First-principles data

Compound  Symmetry  Functional  Remark  Result  measured
Y2SiTe  I41/amd, #141  r²SCAN  -  density 5.03 g/cm³; energy above competing phases 61 meV/atom; cohesive energy 5.04 eV/atom; states at Fermi level 0.12 per eV per atom  -
RuGa2  Fddd  HSE  -  lattice thermal conductivity in its best direction at 300 K by the Boltzmann equation in HSE06 10.81 W/(m K)  -
Cs2Ce2Te5  Cmce  r2SCAN+rVV10  -  density 5.75 g/cm³; energy above competing phases 98 meV/atom; cohesive energy 3.94 eV/atom  -
Fe7O20P4  P-1, #2  r2SCAN+U  -  shear modulus 64 GPa; Young's modulus 168 GPa  -
ScAs5O14  Pnma, #62  r²SCAN  -  density 3.92 g/cm³; energy above competing phases 87 meV/atom; cohesive energy 4.41 eV/atom  -
Pd2Se3  Pmmn  r²SCAN  -  volume 24.9 Å³ per atom  -
Al2Re  Fddd, #70  r²SCAN  -  volume 14.3 Å³ per atom  -
CoNb4P  P4/mcc, #124  r2SCAN with the coupling to phonons  -  Sommerfeld coefficient γ in r2SCAN, with any correction for spin-orbit coupling 16.21 mJ/(mol K²)  -
ordered HgGeSb1.5P0.5  C2, #5  Boltzmann equation in r2SCAN+rVV10  without scattering by electrons; metallic, and in good metals electrons carry most of the heat; the lattice part leaves out scattering by electrons, so may be too high  ratio of the lattice thermal conductivity in r2SCAN with dispersion forces at 300 K in the best direction to that in the worst 1.23; lattice thermal conductivity in r2SCAN with dispersion forces at 300 K in the worst direction 0.66 W/(m K); mean lattice thermal conductivity at 300 K by the Boltzmann equation in r2SCAN 0.76 W/(m K)  -
TaRhO4  I41md, #109  HSE  -  theoretical band gap 2.73 eV  -
CuMgLa  P-62m, #189  r²SCAN  -  resistivity at 300 K 87.0 μΩ cm  -
NaC10NF14  P-1, #2  r²SCAN  -  volume 12.3 Å³ per atom  volume 11.76 Å³/atom (100 K, diffraction)
FeNdO3 perovskite(100)  -  r2SCAN+U  -  surface energy 1.31 J/m²  -
Bi3Sc4Se  R-3m, #166  r²SCAN  -  width of the hyperbolic range of photon energy 0.08 eV; chroma C* 2; lightness L* 72; redness a* 0.00; yellowness b* -2; least plasma energy over polarisations 1.60 eV  -
epsilon-GaTe  -  r²SCAN  -  theoretical band gap 0.96 eV  GaTe (layered, C2/m): band gap 1.8 eV (0 K)
Sn2O3  P21/c, #14  vdW-DF3-opt2  -  volume 15.4 Å³ per atom  -
Nb2Si  I4/mcm  G0W0 from r2SCAN  -  lifetime of electrons at 2 eV by G0W0 6.4 fs; inelastic mean free path of electrons at 2 eV by G0W0 2.6 nm; inelastic mean free path of electrons at 5 eV by G0W0 0.6 nm; lifetime of holes at 2 eV by G0W0 6.4 fs; inelastic mean free path of holes at 2 eV by G0W0 1.5 nm  -
HgCu2SiSeS3  Cm, #8  HSE  -  volume 20.3 Å³ per atom  -
ordered In0.5Ga0.5N  Pmc21, #26  HSE  -  theoretical band gap 1.59 eV  In0.5Ga0.5N (alloy, wurtzite, P63mc): band gap 1.75 eV (film, 295 K, optical absorption)
ordered Hf0.125Zr0.875  P-6m2, #187  r²SCAN  -  volume 23.4 Å³ per atom  -
Cu3Ni  Cmmm, #65  r²SCAN  the magnetic order is undecided  net moment 0.08 μB per atom  -
Al3CrO6  R3  r2SCAN+U  -  density 4.31 g/cm³; energy above competing phases 16 meV/atom  -
zinc-blende CaS(331)  -  r²SCAN  may be polar  surface energy 0.81 J/m²  -
NiBi2O6  P42/mnm, #136  r²SCAN  -  energy of formation -0.98 eV per atom  -